Calculated properties

Calculations on monoclinic Cs4AuIBrCl (space group P2/m) with PET-MAD-S 1.6 (machine-learned potential) yield a shear modulus (VRH average) of 5.31 GPa, a VRH-averaged elastic modulus E of 13.73 GPa, a highest zone-center phonon frequency of the computed cell of 106.6 cm-1, a Poisson's ratio from the Hill-averaged bulk and shear moduli of 0.292, a longitudinal wave speed c_L in a polycrystal of 2.097 km/s and a transverse sound velocity v_t of the polycrystalline aggregate of 1.136 km/s.

With HISS, we obtain for trigonal Si3Ge2Sn (space group P3m1) a calculated direct band gap of 0.580 eV.

With MACE-MPA-0 (machine-learned potential), we obtain for LaHf2Al4 (space group I4/mmm) a heat of formation of -0.4 eV per atom.

Calculations on monoclinic TiNbRu2 (space group C2/m) with BLYP yield a calculated bandgap of 0.0 eV.

Calculations on Fe2Pt2Al (space group C2/m) with PBEsol yield an average distance from the Fe site to its 12 nearest neighbors of 2.660 Å.

Experiment gives GeO2 (rutile, P42/mnm) a band gap of 4.68 eV (10 K, optical absorption). Calculations on α-cristobalite germanium(IV) oxide with PBE0 yield a calculated direct band gap of 6.204 eV.

Calculations on rhombohedral Na2PbGeCl6 (space group R3) with MACE-MPA-0 (machine-learned potential) yield a bulk modulus B of 9 GPa.

Calculations on tetragonal LaMo2Si2C (space group P4/mmm) with LDA yield a DOS within ~0.2 eV of E_F of 0.485 states/eV per atom.